DFT results

AuAg4 (I4/mmm) by EAM (force field) → volume 17.0 Å³/atom
ZrHfSe2Te2 (P2/m), under uniaxial strain of -1.5% in the [100] direction by r2SCAN+rVV10 → volume 28.1 Å³/atom
Mo3VS8 (P63/mmc) by GFN1-xTB (tight binding) (remark: doubtful: it relaxed to a cell whose proportions differ from the given one's by over 8%) → volume 17.0 Å³/atom
CsRb2CdF5 (Immm), biaxially strained by -0.75% in the (100) plane by PBEsol → volume 20.5 Å³/atom
half-Heusler LiInGe (F-43m) by PBEsol → volume 20.7 Å³/atom
Hf2CoN2 (I4/mmm) by MACE-MPA-0 (machine-learned potential) → volume 11.7 Å³/atom
RbTaF6 (R-3m) by PET-MAD-S 1.6 (machine-learned potential) → volume 17.4 Å³/atom
CaFePdGe2 (I-4m2) by HSE06 (remark: not the ground state) → volume 18.5 Å³/atom
antifluorite K2IrBr6 by AM05 → volume 30.9 Å³/atom
IrNi3Ge2 (P3m1) by PBEsol → volume 12.3 Å³/atom
FePbTeO6 (P312) by r2SCAN → volume 13.4 Å³/atom
TiMnFe2Ir2Al2 (P-4m2), P-4m2-ordered, unlike-pair fraction 100% by PBEsol → volume 12.6 Å³/atom
Pd3Sn7 (Im-3m) by PBEsol → volume 22.1 Å³/atom
TaRe3S5Te3 (P3m1) by rev-vdW-DF2 → volume 20.2 Å³/atom
HfTiSn2Se8 (P-1) by r2SCAN+D3(BJ) → volume 25.5 Å³/atom
ZnGeN2 (R3m) by PET-OMAD-S (machine-learned potential) → volume 11.5 Å³/atom; vs experiment: ZnGeN2 (Pna21): volume = 11.40 Å³/atom (diffraction)